cubic perovskite CsCaCl3 (Pm-3m) by GGA-PBEsol => B_0 27 GPa; vs experimental value: bulk modulus = 25.3 GPa (cubic perovskite, 290 K, high-pressure neutron powder diffraction)
TiRuAl2 (F-43m) by DFT-LDA => B_0 182 GPa
ScMoSnN (P63mc) by GGA-PBEsol => B_0 151 GPa
Ta2Mo2CN (Pm, no. 6) by GGA-PBEsol => B_0 282 GPa
SrCaHf3O8 (Cm, no. 8) by GGA-PBEsol => B_0 119 GPa
PbZn4Te2Se3 (Cm, no. 8) by r²SCAN => B_0 45 GPa
BaNi2As2 (P-3m1, no. 164) by PET-OMat-S (machine-learned potential) => B_0 71 GPa
ordered GaP0.2As0.6Sb0.2 (R3m, no. 160) by GFN1-xTB (tight binding) => B_0 58 GPa
AlNbO4 (Pnc2, no. 30) by PET-OMAD-S (machine-learned potential) => B_0 197 GPa
ZrZnGa2 (P4/mmm) by MACE-MPA-0 (machine-learned potential) => B_0 118 GPa
B20 CoSi (P213) by PET-OMAD-S (machine-learned potential) => B_0 226 GPa; vs experimental value: bulk modulus = 207 GPa
InAu2Sb (Pm, no. 6) by GGA-PBEsol => B_0 94 GPa
Sc4Al3 (P6/mmm, no. 191) by GGA-PBEsol => B_0 76 GPa
ordered ZnZr0.5Ti0.5 (P4mm, no. 99) by GGA-PBEsol => B_0 107 GPa
MgCd2Ir9 (Imm2, no. 44) by MACE-MPA-0 (machine-learned potential) => B_0 236 GPa
Fr2Au6SeS3 (Cm) by r²SCAN => B_0 12 GPa